Within HSE06, Cs2BaCd2S4 in C2/m is found to have a theoretical band gap of 2.86 eV.
Within LDA, Y3ScGeBiS2 in Pm is found to have an average DOS within approximately ±0.2 eV of the Fermi level of 0.308 states/eV per atom.
Within MACE-MPA-0 (machine-learned potential), Sc3Sb2Te in C2/c is found to have an E_form of -1.04 eV atom⁻¹.
Within MACE-MPA-0 (machine-learned potential), NbO in P-6m2 is found to have a V/N of 11.2 Å^3/atom. Measurements on NbO (Pm-3m) find a volume of 12.44 Å³/atom (diffraction).
AgGe in P6/mmm was studied in PET-OMAD-S (machine-learned potential), where its E_form equals 0.34 eV atom⁻¹.
Within r2SCAN, CdSnGe2P3As in P1 is found to have an optical reflectivity at a wavelength of 589 nm of 40.14 %, a real part of the complex refractive index at 589 nm of 3.899, an optical constant k at λ = 589 nm of 1.433, a real part of the complex refractive index at 193 nm of 1.248 and an optical constant k at λ = 193 nm of 2.462.
RuGa in Immm was studied in r2SCAN, where its average DOS within approximately ±0.2 eV of the Fermi level equals 0.683 states/eV per atom and its average Fermi velocity equals 4.587 10⁵ m/s.
Pd2AuMg in P4_2/mmc was studied in rev-vdW-DF2, where its average DOS within approximately ±0.4 eV of the Fermi level equals 0.306 states/eV per atom.
Within r²SCAN+D4, Cs2HgSe2 in C2/m is found to have an E_form of -1.00 eV atom⁻¹.
Within PBEsol, B2 TiAu in Pm-3m (at 5 gigapascals) is found to have an average DOS within approximately ±0.2 eV of the Fermi level of 1.481 states/eV per atom, an average Fermi velocity of 2.827 10⁵ m/s, a spin polarization near EF of 20.27 % and a maximum spin magnetic moment on a single atom of 0.383 μB. As measured, TiAu (orthorhombic Pmma) at ambient pressure has an ordered moment of 0.15 μB (for Ti, neutron diffraction).
Within HSE06+D3(BJ), SnPt3S3Se5 in Pm ((001)-plane biaxial strain: +2%) is found to have a theoretical band gap of 0.49 eV.
Within PBEsol, KFeSe2 in C2/c (remark: doubtful: the gap is so narrow that the bands may be inverted) is found to have a me* of 2.09 mₑ.
C in C2/m (+1% uniaxial strain along [100]) was studied in MACE-MPA-0 (machine-learned potential), where its V/N equals 6.2 Å^3/atom. In the lab, unstrained C (Fd-3m) shows a volume of 5.67 Å³/atom (303 K, diffraction).
Ir4MgZnHf2 in I4/mmm was studied in SCAN, where its average DOS within approximately ±0.2 eV of the Fermi level equals 0.166 states/eV per atom.
CrWN2 in Pmm2 ((001)-plane biaxial strain: -1.6%) was studied in r2SCAN, where its a-axis lattice constant equals 2.712 angstrom, its lattice parameter b equals 2.743 angstrom, its length of lattice vector c equals 4.853 angstrom, its crystal density equals 12.14 g cm⁻³, its avg. NN distance rNN equals 2.088 angstrom and its d_min(W–first shell) equals 2.115 angstrom.
CaNaAuGeS4 in C2 was studied in HSE06, where its theoretical direct band gap equals 2.927 eV and its hole conductivity effective mass (directional harmonic mean) equals 0.915 mₑ.